PBEsol+D3(BJ)-ATM gives CdBe3S3Se (Pmm2) a hole conductivity effective mass (directional harmonic mean) of 0.480 m_e, a Voigt–Reuss–Hill shear modulus of 43.16 GPa, a VRH-averaged elastic modulus E of 111.0 GPa, a ν_VRH of 0.286 and an aggregate compressional wave velocity VP of 6.064 km s⁻¹. MACE-MPA-0 (machine-learned potential) gives NaInI4 (I-4) a ΔHf of -0.94 eV/atom. PET-OMAD-S (machine-learned potential) gives NbWMo2 (P4/mmm) a mean atomic volume of 15.9 Å^3/atom. PET-OMat-S (machine-learned potential) predicts that NbW4TiC6 (P-6m2) has a mean atomic volume of 10.8 Å^3/atom. r2SCAN gives chalcopyrite ZnSiN2 (at 2.5 GPa) a mean atomic volume of 10.1 Å^3/atom. r2SCAN gives cubic TiS2 (Fd-3m) an a of 9.809 Å, a density ρ of 3.152 g/cm^3 and a mean nearest-neighbor separation of 2.427 Å. When TiS2 (P-3m1) is measured, the density is 3.22 g/cm³ (293 K). SevenNet-l3i5 (machine-learned potential) predicts that BaAu2Si (Pmmn) has a ΔHf of -0.54 eV/atom. r2SCAN gives BaSrSe2O6 (R-3) (+1.5% uniaxial strain along [1-100], other dimensions held) a mean nearest-neighbor separation of 1.899 Å, a shortest Ba nearest-neighbour distance of 2.812 Å and a maximum first-shell Ba–neighbour separation r_max of 2.835 Å. HSE06+D3 predicts that SO2 (P2_1) (at 3 GPa) (remark: without LO-TO splitting) has a highest optical phonon frequency at Γ of 1340 1/cm. In the lab, SO2 (Aea2) at ambient pressure shows a highest zone-centre phonon of 1322 cm⁻¹ (infrared absorption). HSE06 predicts that InAl3AsSb3 (R3m) has a stiffness matrix element C13 of 29.97 GPa, a stiffness matrix element C33 of 110.1 GPa, a stiffness matrix element C44 of 28.46 GPa, a ν_VRH of 0.262, an empirically estimated Vickers hardness of 4.835 GPa and an aggregate compressional wave velocity VP of 4.667 km s⁻¹. PET-OMat-S (machine-learned potential) predicts that ScGe2SbSe4S (Cm) has a ΔHf of -0.62 eV/atom. r2SCAN0 predicts that CsHS (P21/m) has a calculated band-gap energy of 5.20 eV. PBEsol predicts that BaRh6Si4 (P-6m2) has an electronic density of states near the Fermi level (within about 0.4 eV) of 0.361 states/eV per atom, a Voigt–Reuss–Hill shear modulus of 88.01 GPa, a VRH-averaged elastic modulus E of 229.2 GPa, a stiffness matrix element C11 of 299.6 GPa, a stiffness matrix element C12 of 118.3 GPa and a stiffness matrix element C13 of 154.3 GPa. TASK gives Mo2GaC MAX phase an electronic density of states near the Fermi level (within about 0.2 eV) of 0.506 states/eV per atom. SevenNet-0 (machine-learned potential) predicts that HfSiC2 (Pmc21) has a mean atomic volume of 12.8 Å^3/atom. LDA gives AgCl3 (R-3m) (remark: doubtful: it relaxed to a cell whose proportions differ from the given one's by over 8%; without LO-TO splitting) a highest optical phonon frequency at Γ of 289 1/cm.